ThFe2SiC (Cmcm) was studied in r²SCAN, where its average volume per atom equals 15 Å³ per atom. thallium mercury selenide (Tl2Hg3Se4) (C2/c) was studied in r2SCAN+rVV10, where its average volume per atom equals 28 Å³ per atom. As measured, it has a volume of 27.26 Å³/atom (293 K, diffraction). Within GGA-PBEsol, PdOsP2Se2 (P21) is found to have an average volume per atom of 17 Å³ per atom. YbClF (P4/nmm) was studied in r²SCAN, where its average volume per atom equals 17 Å³ per atom. KHCl2 (Pnnm) was studied in r2SCAN+rVV10, where its average volume per atom equals 27 Å³ per atom. Within r²SCAN, VCuP (Pnma) is found to have an average volume per atom of 13 Å³ per atom. ZnGeSbP (P2221) was studied in r2SCAN+rVV10, where its average volume per atom equals 24 Å³ per atom. tantalum hydride (TaH) (P3121) was studied in r²SCAN, where its average volume per atom equals 10 Å³ per atom.